Calculated properties

With r²SCAN+U, we obtain for NiCoP2O7 (C2, #5) a vibrational free energy (50 K) of 90 meV/atom, a vibrational free energy (100 K) of 89 meV/atom, a vibrational free energy (200 K) of 81 meV/atom, a vibrational free energy (298 K) of 67 meV/atom, a vibrational free energy (600 K) of -8 meV/atom and a vibrational free energy (1000 K) of -159 meV/atom.
Calculations on intermetallic PtCu3 (Pm-3m, #221) with DFT (r2SCAN) yield a highest phonon energy of 31 meV.
Calculations on Cu2(OH)3Cl (C2/m, #12) with r²SCAN and HSE06 (remark: has imaginary modes) yield an electronic permittivity of 3.29, a refractive index of 1.81, a birefringence of 0.034, a reflectance below the gap of 0.084, an electronic polarisability of 9.74 Å³ per formula unit and a highest polar longitudinal frequency of 3531 cm-1. In experiments on Cu2(OH)3Cl (atacamite, Pnma), the refractive index is 1.86 (at 589 nm, single value) and the size of the birefringence is 0.047 (single crystal, at 589 nm).
With DFT (r2SCAN), we obtain for PtN2 (platinum nitride) (Pa-3, #205) (remark: without LO-TO splitting) a highest zone-center phonon of 900 cm-1. When it is measured, the highest zone-centre phonon is 892 cm⁻¹ (Raman).
With DFT (r2SCAN), we obtain for BaBi2F8 (C2/m) a mean phonon frequency (Ba) of 88 cm-1, a mean phonon frequency (Bi) of 110 cm-1 and a mean phonon frequency (F) of 231 cm-1.
Calculations on CuNiGaF6 (copper nickel gallium fluoride) (P-31c, #163) (T = 300 K) with r²SCAN+U yield a median speed (heat carriers along the worst direction) of 1.2 km/s and a median lifetime (heat carriers along the worst direction) of 3.1 ps.
Calculations on intermetallic BaIn (Cmcm, #63) with HSE06 + spin-orbit coupling yield a undoped Seebeck coefficient (c, 300 K) of 0 μV/K, a undoped Seebeck coefficient (c, 600 K) of -3 μV/K and a undoped Seebeck coefficient (c, 900 K) of -10 μV/K.
With DFT (r2SCAN), we obtain for TaRu7 (P-6m2) a highest phonon frequency of 253 cm-1, a mean phonon frequency of 176 cm-1, a Debye temperature of the mean phonon frequency of 337 K, a widest phonon gap of 0 cm-1, a zero point energy of 32.7 meV/atom and an isochoric specific heat at 298 K of 0.211 J/(g K).
With r²SCAN+U, we obtain for Ba3Co10O17 (barium cobalt oxide) (R-3m, #166) (remark: may be too low, without LO-TO splitting) a highest phonon frequency of 724 cm-1.
Calculations on cubic K2LiAlF6 (Fm-3m, #225) with DFT (r2SCAN) yield a formation energy of -3.49 eV/atom.
Calculations on electrons in vacancy-ordered double perovskite Cs2TeCl6 with r²SCAN + spin-orbit coupling yield a highest power factor over relaxation time (300 K) of 14 ×10¹⁰ W/(m K² s), a highest power factor over relaxation time (600 K) of 24 ×10¹⁰ W/(m K² s) and a highest power factor over relaxation time (900 K) of 24 ×10¹⁰ W/(m K² s).
With DFT (r2SCAN), we obtain for InCr5Se8 (indium chromium selenide) (Cm, #8) an energy above hull of 15 meV/atom, a cohesive energy of 3.65 eV/atom and a density of 5.48 g/cm³.
Calculations on 4H-PbI2 (T = 300 K) with r²SCAN+rVV10 yield a cubic forces at classical thermal displacements percent of harmonic of 27, a four phonon percent of heat carrying phonons scattering of 21 and a tunnelling percent of conductivity of 8.
With r²SCAN + spin-orbit coupling, we obtain for holes in AgCdInSe3 (silver cadmium indium selenide) (Cm, #8) (remark: The undoped crystal's own electrons and holes change the coefficient by 10 μV/K or more up to 10¹⁸ per cm³ at 300 K, up to 10¹⁹ at 600 K and up to 10²⁰ at 900 K, and the second set's often at heavier doping and lower temperature too. Those values, of which some even have their sign reversed, hang on the gap, and on giving electrons and holes the same relaxation time. r2SCAN usually makes a gap too narrow. HSE06 gives these bands a gap of 0.71 eV) a Seebeck coefficient at 300 K (doping 1e+18 per cm³) of 473 μV/K, a Seebeck coefficient at 300 K (doping 1e+19 per cm³) of 351 μV/K, a Seebeck coefficient at 300 K (doping 1e+20 per cm³) of 160 μV/K and a Seebeck coefficient at 300 K (doping 1e+21 per cm³) of 27 μV/K.
Calculations on electrons in Zn2TeS (P-4m2) with r²SCAN + spin-orbit coupling yield a Seebeck coefficient at 600 K (doping 1e+18 per cm³) of -361 μV/K, a Seebeck coefficient at 600 K (doping 1e+19 per cm³) of -178 μV/K and a Seebeck coefficient at 600 K (doping 1e+20 per cm³) of -60 μV/K.
Calculations on Ba2ZnAs2 (barium zinc arsenide) (Cmc2_1, #36) (T = 300 K) with r²SCAN+rVV10 yield a median speed (heat carriers along the worst direction) of 1.4 km/s and a median lifetime (heat carriers along the worst direction) of 14 ps.